| Formula | Space group | System | Functional | Volume [Å³/atom] | experiment |
|---|---|---|---|---|---|
| Ga1 K1 Te2 | I4̄2d, No. 122 | - | r²SCAN | 36.4 | - |
| Mg1 Ti1 | Cmme, No. 67 | - | PET-OMAD-S (machine-learned potential) | 19.1 | - |
| Cu3 P1 Te4 | P4̄3m, No. 215 | - | HISS | 25.6 | - |
| Bi4 Hg1 Pb2 Zn1 | I4̄, No. 82 | - | GGA-PBEsol | 37.3 | - |
| As1 O4 Ta1 | I4₁/a, No. 88 | - | HSE | 11.1 | - |
| Ba3 Mg2 | P3̄m1, No. 164 | - | WC | 43.4 | - |
| Cd2 Hg1 Mg1 Te4 | Pm, No. 6 | external pressure of 4 GPa | r²SCAN | 32.1 | - |
| B3 P2 Sb1 | Imm2, No. 44 | - | GGA-PBEsol | 13.4 | - |
| Al1 Ga2 N2 Sb1 | Cm, No. 8 | - | HSE12s | 15.1 | - |
| Cd1 N1 Zr3 | Pmmm, No. 47 | - | GGA-PBEsol | 18.1 | - |
| MgCu2SnSe3Te | Cm | - | SevenNet-l3i5 (machine-learned potential) | 26.2 | - |
| Pd2 Si1 | P6̄2m, No. 189 | - | HSE | 14.0 | volume = 13.94 Å³/atom (diffraction) |